chalcopyrite MgP2Si, +0.8% uniaxial strain along [001] | GGA-PBEsol | mean electron mass: 0.35 electron masses
Pt3Sb2Zn3 (No. 25), at 2 GPa | GGA-PBEsol | lattice constant a: 4.811 Å | lattice constant b: 6.100 Å | lattice constant c: 4.539 Å | density: 12.78 g/cm³ | mean distance to the nearest neighbour: 2.625 Å | shortest distance from Zn to its first shell of neighbours: 2.565 Å
LiS6SbTi2 (No. 146) | PBE0 | calculated smallest direct gap: 1.915 eV
ZnPtF6 (R-3), -0.5% uniaxial strain along [11-20] | GGA-PBEsol (remark: doubtful) | mean electron mass: 2.74 electron masses
GaSe (I4/mcm) | r²SCAN | volume: 23.8 Å³ per atom [measured: GaSe (P63/mmc): volume 24.24 Å³/atom (diffraction)]
AuTh (No. 63) | MACE-MPA-0 (machine-learned potential) | lowest optical phonon at the zone centre (negative if imaginary): 48.01 cm⁻¹
fluorite-type Cl2Sr | GGA-PBEsol | volume: 27.5 Å³ per atom [measured: volume 28.23 Å³/atom (diffraction)]
CdMnSeTe (No. 160), spins ferromagnetic | GGA-PBEsol | mean electron mass: 0.77 electron masses
ordered Si0.5Ge0.5 (No. 166), +0.5% biaxial strain in the (0001) plane | GGA-PBEsol | strain normal to the (0001) plane: -0.211 %
Mo3NbS7Se (No. 156), at 4 GPa | PBE+D3(BJ) | lattice constant a: 3.165 Å | lattice constant c: 23.23 Å | density: 5.639 g/cm³ | mean distance to the nearest neighbour: 2.411 Å | shortest distance from Se to its first shell of neighbours: 2.512 Å | longest distance from Se to its first shell of neighbours: 2.512 Å
Hf3Sc (No. 194), +0.8% uniaxial strain along [0001] | PET-OMAD-S (machine-learned potential) | energy relative to the unstrained cell: 0.522 meV/atom | uniaxial stress, positive in tension: 0.988 GPa
Co2Fe2Ni (No. 160), -4.5% biaxial strain in the (0001) plane | MEAM (force field) | volume: 10.7 Å³ per atom
Al4S2SeTe (No. 156) | LDA | energy of formation: -0.68 eV per atom
Cu2NiPbS4 (No. 82), +1.6% uniaxial strain along [001], other dimensions held | GGA-PBEsol | density of states within about 0.2 eV of the Fermi level: 0.710 states/eV per atom
Li2TaNbO6 (R-3), -2% uniaxial strain along [1-100] | PW91 | volume: 10.8 Å³ per atom
Cu4Ni (No. 12), +3% biaxial strain in the (001) plane | GGA-PBE | volume: 12.0 Å³ per atom
Ge4SSe2Te (No. 6), -1.5% biaxial strain in the (001) plane | GGA-PBE | mean electron mass: 0.26 electron masses
AlGaNP (No. 156), -2% biaxial strain in the (10-10) plane | HSE06 (remark: doubtful: the step to a band edge, which was taken from another method's bands, may not hold here) | calculated band gap: 0.00 eV
BaHf2O6Sr (No. 123), +2% uniaxial strain along [001] | HSE06@PBE | calculated band gap: 5.36 eV
Ta2W3 (No. 69) | PET-OMAD-S (machine-learned potential) | volume: 16.4 Å³ per atom
CuPt-ordered InGaAs2 (R3m), +3% biaxial strain in the (0001) plane | GGA-PBE | volume: 28.2 Å³ per atom
filled skutterudite Co4NaSb12 | GGA-PBE | energy of formation: -0.20 eV per atom
Ge3Mg2O8 (No. 186) | GGA-PBE | volume: 10.7 Å³ per atom
Mn2V (No. 194) | LDA (remark: doubtful: the average over energy may be far from the value at the Fermi level itself, and can even change the other way) | density of states within about 0.4 eV of the Fermi level: 1.477 states/eV per atom
AlO3Y (No. 167), +2% biaxial strain in the (0001) plane | GGA-PBEsol | energy relative to the unstrained cell: 11.81 meV/atom | mean in-plane stress, positive in tension: 9.367 GPa
CoF7Li2Mn (No. 12) | r²SCAN | largest spin moment on one atom: 3.860 μB
Al3La2LuO9 (No. 65), at 6 GPa | PET-OMat-S (machine-learned potential) | volume: 10.4 Å³ per atom
Mn2O8SSe (No. 38), -1% biaxial strain in the (001) plane | r²SCAN | hole mass (harmonic mean over directions): 1.264 m_e | largest spin moment on one atom: 4.576 μB | energy relative to the unstrained cell: 1.432 meV/atom | mean in-plane stress, positive in tension: -1.540 GPa
rock-salt SnTe | PBEsol+SOC | calculated band gap: 0.21 eV [measured: band gap 0.18 eV (NaCl type, 300 K)]
CoCuTi2 (No. 123), -0.5% biaxial strain in the (100) plane | LDA (remark: doubtful) | largest spin moment on one atom: 0.000 μB
Ag2CoF5 (No. 15) | PBE+U | lattice constant a: 11.09 Å | lattice constant b: 5.624 Å | lattice constant c: 7.782 Å | β of the conventional cell: 110.2 °
BiS2Tl (No. 166) | r²SCAN | lowest optical phonon at the zone centre (negative if imaginary): 39.42 cm⁻¹